Simulation summary

formula; symmetry; system; theory; incompressibility [GPa]; experiment
gallium(III) arsenide; R-3m, no. 166; -; GFN1-xTB (tight binding); 49; GaAs (F-43m): bulk modulus 75.5 GPa
tantalum niobium carbide (TaNbC2); P3m1, no. 156; -; MACE-MPA-0 (machine-learned potential); 304; -
silver gallium aluminum telluride (Ag2GaAlTe4); I-4, no. 82; -; PET-MAD-S 1.6 (machine-learned potential); 46; -
Pb2Pd; I4/mmm; -; PBE+D3(BJ); 62; -
rock-salt scandium mononitride; -; -; PBEsol; 214; bulk modulus 221 GPa (powder, synchrotron XRD in a diamond anvil cell to 53.9 GPa)
lutetium orthotantalate; Cmmm, no. 65; -; PBEsol; 201; -
hexagonal diamond Si; P63/mmc; -; MACE-MPA-0 (machine-learned potential); 86; Si (Fd-3m): bulk modulus 99 GPa (experimental reference value)
rock-salt boron nitride; -; -; PET-OMAD-S (machine-learned potential); 372; BN (zinc blende, F-43m): bulk modulus 400 GPa (Brillouin scattering)
HgZn3S2Se2; P3m1, no. 156; -; PBE; 56; -
FeCoNi; Imm2; -; PET-OMat-S (machine-learned potential); 167; FeCoNi (alloy, Fm-3m): bulk modulus 177 GPa (from single-crystal sound velocities)
Ni3CoAl6 intermetallic; P3m1, no. 156; -; PET-OMat-S (machine-learned potential); 134; -
copper indium gallium oxide (Cu2InGaO4); P-3m1, no. 164; -; PBEsol; 146; -
HfWMo2N4; P2/m; -; SevenNet-l3i5 (machine-learned potential); 303; -
SnGe3Si12; Cm; -; PET-MAD-S 1.6 (machine-learned potential); 80; -
zirconium hafnium nitride (Zr3Hf3N8); Imm2, no. 44; -; PET-OMAD-S (machine-learned potential); 212; -
PbGeSi4; Imm2, no. 44; -; PET-MAD-S 1.6 (machine-learned potential); 69; -
tungsten chromium oxide (WCrO6); P4/mbm, no. 127; -; PET-OMAD-S (machine-learned potential); 168; -
bismuth indium nitride (Bi2InN3); P-3m1, no. 164; -; r²SCAN; 148; -
lithium copper bromide (LiCuBr2); Pmn21, no. 31; -; PET-OMAD-S (machine-learned potential); 33; -
β-tin(IV) nitride; -; -; PBE; 107; Sn3N4 (γ, spinel, Fd-3m): bulk modulus 149 GPa (equation of state)
rubidium strontium lead bromide (Rb2SrPbBr6); P21/c, no. 14; -; PET-OMat-S (machine-learned potential); 16; -
copper gallium scandium oxide (Cu2GaScO4); P-3m1, no. 164; in the Cu2GaAlO4 lattice; PBEsol; 241; -
PtMoSe2Te2; P3m1, no. 156; -; PBE+D3(BJ); 47; -
HfGe2SiO8; Cmm2; -; PET-OMat-S (machine-learned potential); 216; -